According to SevenNet-0 (machine-learned potential), Ru3Ga (Pm-3m) (on the lattice of Fe3Ga) has a shear modulus (Hill average) of 74.16 GPa, a Young's modulus (Hill average) of 209.8 GPa, an elastic constant C11 of 470.6 GPa, an elastic constant C12 of 380.7 GPa, an elastic constant C44 of 103.7 GPa and a Poisson's ratio (Hill average) of 0.415.
According to DFT (PBEsol), Al3Ga2Sc3P8 (Cmm2, #35) ((001)-plane biaxial strain: -1.6%) has an energy relative to the unstrained cell of 3.119 meV/atom and a mean in-plane stress, positive in tension of -1.387 GPa.
According to DFT-LDA, Co2CsSe2 (I4/mmm, #139) has a net magnetic moment of 0.28 μB per atom.
At the PET-OMat-S (machine-learned potential) level, C14 Co2Ta shows a volume of 12.6 Å³ per atom. Experimentally, Co2Ta (Fd-3m) has a volume of 12.59 Å³/atom (diffraction).
At the DFT-LDA level, Co2NbMg (Fm-3m, #225) (remark: doubtful) shows a formation energy of -0.11 eV per atom.
At the PET-MAD-S 1.6 (machine-learned potential) level, SnTiScN (P-3m1, #164) shows a shear modulus (Hill average) of 83.76 GPa, a Young's modulus (Hill average) of 203.6 GPa, an elastic constant C11 of 226.5 GPa, an elastic constant C12 of 78.28 GPa, an elastic constant C13 of 56.70 GPa and an elastic constant C33 of 237.1 GPa.
At the GLLB-SC level, sulfurous anhydride (SO2) (Aea2, #41) (1 GPa) shows a hole mass (harmonic mean over directions) of 1.900 m_e.
According to DFT-LDA, w-indium mononitride has a volume of 15.3 Å³ per atom. When it is measured, the volume is 15.39 Å³/atom (diffraction).
At the r²SCAN+rVV10 level, Na2TaNbO6 (Imm2) (remark: doubtful) shows a hole mass (harmonic mean over directions) of 1.627 m_e.
At the PET-OMAD-S (machine-learned potential) level, BiYC3N6 (Cm, #8) (remark: without LO-TO splitting) shows a highest zone-center phonon frequency of 2039 cm⁻¹.
According to HSE06 hybrid DFT, Ti3VO8 (Immm) has a formation energy of -3.03 eV per atom.
According to vdW-DF-C09, Al2Sc2B3N7 (Imm2, #44) has a hole mass (harmonic mean over directions) of 1.477 m_e.
According to r2SCAN meta-GGA, CdCu2Sr2Ge3 (Amm2, #38) has a calculated band gap of 0.00 eV.
At the PET-OMat-S (machine-learned potential) level, CaRuFeGe2 (I-4m2) shows a volume of 17.7 Å³ per atom.
According to mBJ, Zn7MgS5Se3 (P3m1, #156) has a calculated band gap of 3.05 eV.
According to r2SCAN meta-GGA, IrCo7 (P-6m2, #187) has a density of 11.17 g/cm³, a mean distance to the nearest neighbour of 2.484 Å, a lattice constant a of 5.052 Å, a lattice constant c of 4.068 Å and a mean distance from the Ir site to its 12 nearest neighbours of 2.526 Å.